Calculated properties

Rh₂CuO₄ (space group Fd3̄m), +0.75% axial strain in the [110] direction by PBEsol → density 7.263 g/cm³, mean distance to the nearest neighbour 2.006 Å, shortest distance from Rh to its first shell of neighbours 2.031 Å, longest distance from Rh to its first shell of neighbours 2.032 Å
Al₃NiAg (space group R3m) by MACE-MPA-0 (machine-learned potential) → bulk modulus 95 GPa
InHgO (space group Cmme) by PBEsol → density of states within about 0.4 eV of the Fermi level 0.416 states/eV per atom
ZnCdMg₂Se₄ (space group Pm), +1% axial strain in the [100] direction by revPBE → volume 27.7 Å³ per atom
SrHfO3 (space group Pm-3m), at 20 GPa by optB88-vdW → volume 12.6 Å³ per atom
Hf₃GeO₈ (space group C2/m) by MACE-MPA-0 (machine-learned potential) → volume 11.9 Å³ per atom
ordered Ga₀.₄Al₀.₆As (space group I4̄m2), under 6 GPa by PBE0 → theoretical band gap 2.58 eV
YGdN₂ (space group P4/mmm) by WC → density of states within about 0.2 eV of the Fermi level 0.034 states/eV per atom, spin polarisation near the Fermi level 65.24 %, largest spin moment on one atom 7.054 μB
ordered Ge₀.₇₅Si₀.₂₅O₂ (space group R3̄) by PBEsol → electron effective mass 0.21 electron masses
ordered Al₀.₅In₁.₅O₃ (space group R3), -1.6% biaxial strain parallel to (0001) by PBE → strain normal to the (0001) plane 1.419 %
YNbO₄ (yttrium orthoniobate) (space group P2₁), (100)-plane biaxial strain: -2.4%, cell clamped out of plane by GLLB-SC → theoretical smallest direct gap 4.864 eV; vs observed: unstrained YNbO4 (C2/c): band gap = 4.1 eV (powder, absorption edge and luminescence excitation)
Ca2ZnO3 (space group Immm), +3.6% biaxial strain in the (001) plane by PBE → energy relative to the unstrained cell 22.93 meV/atom, mean in-plane stress, positive in tension 7.829 GPa
C15 CaAl2 (space group Fd-3m) by PBEsol → density of states within about 0.2 eV of the Fermi level 0.471 states/eV per atom, melting point 1433 K; vs observed: melting point = 1352 K
AlBi₂ScO₆ (space group R3) by LDA (remark: doubtful: it includes the strain energy of another functional's geometry) → formation energy -2.31 eV per atom
CoNiSi4 (space group C2/m), +1.5% uniaxial strain along [001] by GFN1-xTB (tight binding) → energy relative to the unstrained cell 0.568 meV/atom, uniaxial stress, positive in tension 0.837 GPa
LiCuIn2Se4 (space group I-4) by LDA (remark: without LO-TO splitting) → highest zone-center phonon 404 cm⁻¹
GeSi3 (space group P-4m2), -1% biaxial strain in the (100) plane by PET-MAD-S 1.6 (machine-learned potential) (remark: without LO-TO splitting) → highest zone-center phonon 502 cm⁻¹; vs observed: Si0.75Ge0.25 (diamond-type random alloy, Fd-3m): highest zone-centre phonon = 502 cm⁻¹ (film, 300 K, Raman scattering)
BiSb₃S₆, two-dimensional structure, using the BiSb₃Se₆ cell parameters by PBEsol (remark: doubtful) → electron affinity 5.52 eV
AgCo (space group P6₃/mmc) by PBEsol → lattice constant a 2.667 Å, lattice constant c 8.922 Å, density 10.08 g/cm³, mean distance to the nearest neighbour 2.667 Å
lisitsynite (KBSi₂O₆), +3% axial strain in the [001] direction by PBEsol → energy relative to the unstrained cell 4.777 meV/atom, uniaxial stress, positive in tension 4.191 GPa
PbCdIrFe (space group P4mm) by PBEsol → density 13.74 g/cm³, mean distance to the nearest neighbour 2.788 Å, lattice constant a 3.198 Å, lattice constant c 6.712 Å, mean distance from the Ir site to its 14 nearest neighbours 3.008 Å
ordered Hg₀.₅Zn₀.₅Se (space group P3m1), under 1 GPa by PBE → change in volume -1.968 %
PtS₂ (platinum disulphide), two-dimensional structure, using the PtSe₂ cell parameters by PBEsol → theoretical band gap 1.39 eV
ordered TiSe₀.₅S₀.₅ (space group Imm2) by LDA → volume 15.0 Å³ per atom